First-principles data

Sc2In2GaN5 in R3m by revPBE -> calculated band gap 1.1 eV
GeSi4C5 in Cm, monoclinic by r2SCAN -> formation energy per atom 0.3 eV atom⁻¹
copper gallium oxide in P3m1, trigonal by SevenNet-0 (machine-learned potential) -> frequency of the lowest Γ-point optical mode (negative values denote imaginary frequencies) 57.05 1/cm
VMnP in P4/nmm, tetragonal, (110) plane strained biaxially by +3% by MACE-MPA-0 (machine-learned potential) -> E_strain 27.16 meV/atom, ⟨σ∥⟩ (tension positive) 11.51 GPa
Rb4HCl3 in P4/mmm, tetragonal by PBEsol+D3 -> mh* (harmonic average over directions) 1.786 m0, Voigt–Reuss–Hill shear modulus 8.09 GPa, Young's modulus (Voigt–Reuss–Hill average) 20.68 GPa, elastic constant C11 26.44 GPa, elastic constant C12 17.04 GPa
Ti2SnMoS8 in C2/m, monoclinic, sheared by +5.4% between the [010] and [100] axes by PBEsol -> DOS within ~0.4 eV of EF 0.407 states/eV per atom, E_strain 6.547 meV/atom, τ 1.892 GPa
Hf4CN3 in Cmmm, orthorhombic, +3% (100) biaxial strain, out-of-plane dimension fixed by TPSS -> DOS within ~0.2 eV of EF 0.267 states/eV per atom
rock-salt tin(II) selenide in Fm-3m, cubic by MACE-MPA-0 (machine-learned potential) -> mean atomic volume 28 Å3/atom [experimental value: volume 27.27 Å³/atom (diffraction)]
VFeIrGe in F-43m, cubic by PBE (remark: not the ground state) -> mass density 11.58 g/cm3, avg. NN distance rNN 2.587 Å, a-axis lattice constant 5.974 Å, average Ir-site bond length (8 nearest neighbors) 2.587 Å
C14 YOs2, (0001) plane strained biaxially by -4.5% by LDA -> mean atomic volume 17 Å3/atom
Fe3MnPtNi in P4mm, tetragonal by PBEsol (remark: doubtful) -> mass density 11.36 g/cm3, avg. NN distance rNN 2.486 Å, a-axis lattice constant 2.559 Å, unit-cell edge length c 10.63 Å, average Mn-site bond length (14 nearest neighbors) 2.639 Å
GeSn2N4 in I-42d by PBE -> a-axis lattice constant 7.387 Å, unit-cell edge length c 7.109 Å, mass density 6.268 g/cm3, avg. NN distance rNN 1.931 Å, shortest center-to-vertex distance in the Sn coordination polyhedron 2.074 Å, maximum first-shell bond length around tin 2.082 Å
Sr2HfTiO6 in Amm2, orthorhombic, (001) plane strained biaxially by +2% by LDA -> mh* (harmonic average over directions) 1.481 m0
Pb6S3SeTe2 in C2/m, monoclinic by r2SCAN (remark: doubtful) -> effective mass of electrons 0.17 m0
SnGeO2 in Cmc21 by rev-vdW-DF2 -> formation energy per atom -1.3 eV atom⁻¹
SnZnSSe in P3m1, trigonal by PET-OMat-S (machine-learned potential) -> formation energy per atom -0.5 eV atom⁻¹
Sr2NbZrS2O4 in I4/m, tetragonal by LDA -> mean atomic volume 16 Å3/atom
zirconium monochloride, atomically thin sheet, in-plane strain: +0.8%, biaxial by PET-OMAD-S (machine-learned potential) -> frequency of the lowest Γ-point optical mode (negative values denote imaginary frequencies) 85.88 1/cm
MoSSe in P-3m1, trigonal by PBE0@PBE -> calculated band gap 1.7 eV [experimental value: MoSSe (P3m1): band gap 1.96 eV (film, 1 layer, 13 K, scanning tunnelling spectroscopy)]
Ba2RuSnO6 in Fm-3m, cubic by PBE -> mean atomic volume 14 Å3/atom
NbWS4 in P-6m2, hexagonal, (0001) plane strained biaxially by +1.5% by PBE+D3(BJ) -> a-axis lattice constant 3.272 Å, unit-cell edge length c 11.95 Å, mass density 6.069 g/cm3, avg. NN distance rNN 2.445 Å, shortest center-to-vertex distance in the Nb coordination polyhedron 2.459 Å, maximum first-shell bond length around niobium 2.459 Å
BiGaS3, atomically thin sheet by PBE+D3(BJ) -> electron affinity 4.2 eV
hcp Re in P63/mmc, +1.6% uniaxial strain along [1-100] by PBE (remark: doubtful) -> frequency of the lowest Γ-point optical mode (negative values denote imaginary frequencies) 89.71 1/cm
Ca2ZrHfO6 in I4/m, tetragonal by SevenNet-l3i5 (machine-learned potential) -> mean atomic volume 13 Å3/atom
CaZrFe4 in F-43m, cubic by PBE -> magnetic moment 0.9 μB/atom
B2 MgAu by PBEsol -> K0 93 GPa
Li4FeOsO6 in C2 by r2SCAN -> maximum local spin moment 4.050 μB
NbOS in Cmmm by SevenNet-0 (machine-learned potential) -> K0 166 GPa
CuAu-ordered InGaSb2 in P-4m2, -3% biaxial strain in the (110) plane by PBE -> E_strain 12.62 meV/atom, ⟨σ∥⟩ (tension positive) -2.105 GPa
InAlPAs in Cc, monoclinic by PET-OMat-S (machine-learned potential) -> mean atomic volume 25 Å3/atom
HfSn in R-3m by PBEsol -> mass density 11.43 g/cm3, avg. NN distance rNN 3.064 Å, a-axis lattice constant 3.191 Å, unit-cell edge length c 14.69 Å, smallest separation between any tin atom and another atom 3.064 Å
YCl3 in P63/m, -2.4% uniaxial strain along [0001] by PBEsol -> effective mass of electrons 1.23 m0